First-principles data

LDA predicts that InGa2AlSb4 in Cm (remark: doubtful) has a shear modulus (Hill average) of 26.22 GPa, a Young's modulus (Hill average) of 67.40 GPa, a Poisson's ratio (Hill average) of 0.285, a Vickers hardness (empirical estimate) of 3.959 GPa, a longitudinal speed of sound in a polycrystal of 4.035 km/s and a transverse speed of sound in a polycrystal of 2.211 km/s.

HSE06 gives InVC₂ in P6₃mc a theoretical band gap of 1.10 eV.

PBEsol gives ZnIn2Se4 in Aem2 (+1.2% biaxial strain in the (001) plane) a volume of 26.8 Å³/atom. Measurements on unstrained ZnIn2Se4 (I-4) find a volume of 26.60 Å³/atom (diffraction).

PBEsol predicts that Fe in Fm-3m (remark: doubtful) has a bulk modulus of 317 GPa. In experiments on Fe (Im-3m), the bulk modulus is 168 GPa.

LDA gives ScAlO3 in R3c (+3% biaxial strain in the (0001) plane) a theoretical smallest direct gap of 4.446 eV.

PBE+D3(BJ) predicts that CuGaS2 in P4/mmm (-2.4% uniaxial strain along [001]) has a lowest optical phonon at the zone centre (negative if imaginary) of 54.25 cm⁻¹.

PBE+U gives MgMnO₃ in R3̄ an energy of formation of -2.38 eV/atom.

PBE gives CoInCu in P3m1 a volume of 15.4 Å³/atom.